DFT results

| Compound | Symmetry | Case | Method | Result | measured |
|---|---|---|---|---|---|
| CsRbSnBr6 | F-43m | - | DFT-PBE | length of lattice vector a 11.13 Å; density 3.938 g/cm3; average distance from each atom to its closest neighbor 2.939 Å; minimum interatomic distance 2.655 Å | - |
| Cd4SSe2Te | Pm | As_Se (site 2 of 2), +2.25% biaxial strain in the (010) plane ({11-20} of the parent hexagonal lattice), 12.5% As doping | DFT-PBEsol | length of lattice vector a 7.214 Å; cell length b 4.183 Å; c 7.662 Å; average bond length at the dopant site (4 nearest neighbors) 2.575 Å; lattice volume change on a per-atom basis -1.102 % | - |
| InTaO4 | Cmmm | Si_In, +2% biaxial strain in the (100) plane ({110} in the parent tetragonal cell), 1/4 doping | DFT-PBE | length of lattice vector a 6.582 Å; cell length b 7.239 Å; c 3.229 Å; average bond length at the dopant site (6 nearest neighbors) 1.932 Å; lattice volume change on a per-atom basis -2.953 % | - |
| LaZr3Si4 | Pm | Nb_Zr (site 2 of 3), 16.7% Nb-doped, at a (001) biaxial strain of -0.75% (ordered structure's axes) | DFT-PBE | length of lattice vector a 5.474 Å; cell length b 3.797 Å; c 7.410 Å; average bond length at the dopant site (7 nearest neighbors) 2.768 Å; lattice volume change on a per-atom basis -1.320 % | - |
| InGaAlBSb4 | Cm | - | DFT-PBE | length of lattice vector a 16.09 Å; cell length b 4.274 Å; c 7.442 Å; density 5.190 g/cm3; average distance from each atom to its closest neighbor 2.527 Å; β angle of the conventional unit cell 117.5 deg | - |
| Ca2Co2O5 | Pbam | Zn_Co, 1-in-8 replacement | DFT-PBEsol | length of lattice vector a 5.286 Å; cell length b 10.12 Å; c 3.677 Å; average bond length at the dopant site (5 nearest neighbors) 1.966 Å; lattice volume change on a per-atom basis 1.338 % | - |
| YCrO4 | I41/a | - | DFT-PBE | length of lattice vector a 5.039 Å; c 11.33 Å | a = 5, c = 11.259 Å (synchrotron powder XRD) |
| W2GeSi3 | Amm2 | - | DFT-PBE | length of lattice vector a 4.609 Å; cell length b 4.613 Å; c 7.976 Å; density 10.27 g/cm3; average distance from each atom to its closest neighbor 2.629 Å; minimum interatomic distance 2.606 Å | - |
| ZrAl3 | C2/m | Ge_Al (site 3 of 3), 1-in-24 replacement | DFT-r2SCAN | length of lattice vector a 5.641 Å; cell length b 5.640 Å; c 9.093 Å; average bond length at the dopant site (12 nearest neighbors) 2.912 Å; lattice volume change on a per-atom basis -0.071 % | - |
| Co2NiSi6 | P-3m1 | - | DFT-PBE | length of lattice vector a 3.808 Å; c 9.273 Å; density 4.921 g/cm3; average distance from each atom to its closest neighbor 2.304 Å; minimum interatomic distance 2.283 Å | - |
| 1T-TiSe2 | P-3m1 | As substituting for Se, 25% As | r2SCAN+D3(BJ) | length of lattice vector a 3.470 Å; c 5.992 Å; average bond length at the dopant site (3 nearest neighbors) 2.614 Å; lattice volume change on a per-atom basis -4.322 % | - |
| InGaAlAs3 | - | (10-10) film, about 7 Å thick (on the ordered crystal's own axes) | DFT-PBEsol | length of lattice vector a 4.092 Å; cell length b 20.26 Å; average distance from each atom to its closest neighbor 2.461 Å; thickness d from the bottommost to the topmost atom 5.498 Å | - |
| ScTaO4 | Cmmm | -3% biaxial strain in the (100) plane, {110} in the parent tetragonal cell | DFT-PBEsol | length of lattice vector a 6.646 Å; cell length b 6.734 Å; c 3.019 Å | - |
| CuRh2S4 | I41/amd | Sb substituting for Cu, 1 in 4 | DFT-PBEsol | length of lattice vector a 6.977 Å; c 9.897 Å; average bond length at the dopant site (4 nearest neighbors) 2.536 Å; lattice volume change on a per-atom basis 4.914 % | - |
| pyrite-type PdSe2 | - | - | DFT-PBE | length of lattice vector a 6.268 Å; density 7.132 g/cm3; average distance from each atom to its closest neighbor 2.502 Å; minimum interatomic distance 2.439 Å | PdSe2 (distorted pyrite-type orthorhombic, Pbca): density = 6.77 g/cm³ |
| MgZn3O4 | P3m1 | - | DFT-PBEsol | length of lattice vector a 3.250 Å; c 20.75 Å | - |